## PtZn in Pmmn
vdW-DF-cx results
atomic volume: 14.3 Å^3/atom
experiment: PtZn (P4/mmm): volume = 14.40 Å³/atom (diffraction)

## Cs2AgBiCl6 in P4/mmm, No. 123, P4/mmm order with 33% unlike pairs
PET-MAD-S 1.6+D3(BJ) (machine-learned potential) results
energy relative to the Fm-3m ordering: 61.12 meV atom⁻¹

## Ta5Mn4Ir in P4/mmm, No. 123, +1.2% uniaxial strain along [110]
r2SCAN results
⟨ε⊥⟩: -0.416 %

## YPS in Pnma, No. 62
PBE0 results
atomic volume: 19.3 Å^3/atom

## Li2ReCl6 in P-31m, No. 162
r²SCAN+rVV10 results
remark: not the ground state
formation energy per atom: -1.48 eV per atom

## W2Mo2Ni in P1, No. 1, -0.75% biaxial strain in the (001) plane
r2SCAN results
a-axis length: 3.180 Å
b: 5.131 Å
c: 5.049 Å
theoretical density: 13.81 g/cm^3
average nearest-neighbour interatomic distance: 2.644 Å
shortest center-to-vertex distance in the W coordination polyhedron: 2.639 Å

## Rh5PtNi4 in P3m1, -3.6% uniaxial strain along [0001], other dimensions held
HSE12 results
remark: doubtful: the cells may be in different spin or electronic states, so their differences needn't come from the stated change
electronic DOS in a window of about ±0.2 eV centered on the Fermi energy: 0.304 states/eV per atom
spin polarization near the Fermi level: -13.92 %
highest spin magnetic moment among all atomic sites: 1.504 μB

## Li2PbGeS3Se in Cc, No. 9
rSCAN results
calculated Eg: 2.41 eV